DFT results

AlN (aluminum nitride) [R3m] was studied in PET-OMAD-S (machine-learned potential), where its atomic volume equals 10.5 Å³/atom. Measurements on AlN (P63mc) find a volume of 10.43 Å³/atom (diffraction). Within r2SCAN+D3(BJ)-ATM, ZrWSn2Se8 [C2/m] is found to have a DOS within ~0.4 eV of E$_F$ of 0.417 states/eV per atom. Within BEEF-vdW, BaCa$_3$P$_4$As$_4$ [Cm] is found to have an atomic volume of 24.2 Å³/atom. Within mBEEF, Ca3Li2Zn2P4 [P-3m1] is found to have an electron band mass of 0.21 m₀. Within MN12-L, Nb$_2$IrCo$_3$ [R$\bar{3}$m] is found to have a theoretical band gap of 0.00 eV. TiCoSb (titanium cobalt antimonide) [P4/nmm] was studied in HISS+SOC, where its softest optical mode frequency at q = 0 (negative if unstable) equals 93.88 cm-1. Sr$_2$Mo$_4$SiGe$_3$C$_2$ [I4mm] was studied in GGA-PBEsol, where its polycrystalline longitudinal elastic wave velocity v$_l$ equals 6.289 km/s, its transverse wave speed c$_T$ in a polycrystalline solid equals 3.704 km/s and its elastic-constant Debye temperature T$_D$ equals 478.5 K. CsLi$_2$Br$_3$ [P$\bar{4}$m2] was studied in HSE, where its atomic volume equals 30.4 Å³/atom. Within BEEF-vdW, TaRuRhNi [Pmmm] is found to have a DOS within ~0.2 eV of E$_F$ of 0.949 states/eV per atom and a mean magnitude of the group velocity on the Fermi surface of 3.192 10⁵ m/s. Within TM, CmNi$_2$ [Fd$\bar{3}$m] is found to have an atomic volume of 14.7 Å³/atom. Pd$_5$Mn [Cmmm] was studied in HSE, where its DOS within ~0.2 eV of E$_F$ equals 0.391 states/eV per atom, its spin polarisation of the electronic states near the Fermi level equals -46.59 % and its maximum local spin moment equals 4.452 Bohr magnetons. MgHg5Se4Te2 [P31m] was studied in r2SCAN+D3(BJ), where its ΔE$_f$ equals -0.39 eV per atom. Ag2CoAl3 [P4/mmm] was studied in HSE, where its bulk modulus equals 116 GPa. Au$_2$Cu [I4/mmm] was studied in BEEF-vdW, where its DOS within ~0.2 eV of E$_F$ equals 0.296 states/eV per atom, its mean magnitude of the group velocity on the Fermi surface equals 10.71 10⁵ m/s, its direction-averaged Drude plasma frequency equals 8.352 eV, its Drude ħω_p (ab-plane component) equals 8.473 eV, its bare c-axis plasma frequency ω$_p$,c equals 8.105 eV and its ρ$_{0λ}$ averaged over transport directions equals 8.625 10⁻¹⁶ Ω m². PrIrPt [Imma] (uniaxial strain ε = -1% along [100]) was studied in GGA-PBEsol, where its longest Ir bond length in the first coordination shell equals 2.697 Å and its average strain perpendicular to the loading direction equals 0.300 %. Ca2ScIO6 [R3] was studied in r²SCAN, where its hole effective mass m$_h$* harmonically averaged over directions equals 1.067 m₀. SnPtS3Te [P3m1] was studied in rVV10, where its softest optical mode frequency at q = 0 (negative if unstable) equals 19.00 cm-1. HfTi$_2$Hg$_3$ [P4/mmm] was studied in vdW-DF3-opt2, where its atomic volume equals 19.1 Å³/atom. Within DFT-LDA, Sc$_3$Pb$_2$ [R$\bar{3}$m] is found to have a theoretical band gap of 0.00 eV. Within HSE, Mg$_3$NSb [Pm$\bar{3}$m] (at a pressure of 2 GPa) is found to have an atomic volume of 16.0 Å³/atom. Within TPSSh, Sr$_2$LaTaSe$_6$ [R$\bar{3}$] is found to have a theoretical band gap of 1.34 eV. Zr$_2$WIn [P4/mmm] was studied in GGA-PBEsol, where its ΔE$_f$ equals -0.17 eV per atom. Ag$_3$Au [P6$_3$/mmc] was studied in GGA-PBEsol, where its DOS within ~0.4 eV of E$_F$ equals 0.287 states/eV per atom, its highest Γ-point phonon frequency of the simulation cell equals 171.3 cm-1 and its enthalpy of mixing ΔH$_{mix}$ with respect to pure P63/mmc gold and P63/mmc silver equals -42.83 meV/atom. YZrPtPd [F$\bar{4}$3m] was studied in optB86b-vdW, where its ΔE$_f$ equals -0.89 eV per atom. Within DD-r2SCANH, SrZn$_2$F$_6$ [C2/m] (+2.4% (001) biaxial strain) is found to have a theoretical lowest direct bandgap of 10.90 eV. Within HSE06+D3(BJ), Sb2STeSe [P2/m] (remark: doubtful: it includes the strain energy of another functional's geometry) is found to have an excess enthalpy over a mechanical mixture of R$\bar{3}$m Sb$_2$STe$_2$ and R$\bar{3}$m Sb$_2$SSe$_2$ of 4.081 meV/atom. BaIr$_2$BP [I4mm] was studied in DFT-LDA, where its atomic volume equals 17.9 Å³/atom. Within r²SCAN, EuMn2Bi2 [P-3m1] (remark: not the ground state) is found to have a ΔE$_f$ of -0.40 eV per atom. La$_2$YNi$_2$ [Cmmm] was studied in HSE, where its DOS within ~0.2 eV of E$_F$ equals 0.541 states/eV per atom. K4H2ClBr [P2/m] was studied in PBEsol+D3 (remark: without LO-TO splitting), where its highest phonon wavenumber at q = 0 (without LO–TO splitting) equals 617 cm-1. SrZrP$_2$O$_8$ [P$\bar{3}$m1] was studied in SevenNet-0 (machine-learned potential), where its atomic volume equals 14.7 Å³/atom. Within r2SCAN+SOC, BaCaIrGa [R3m] is found to have an atomic volume of 32.8 Å³/atom.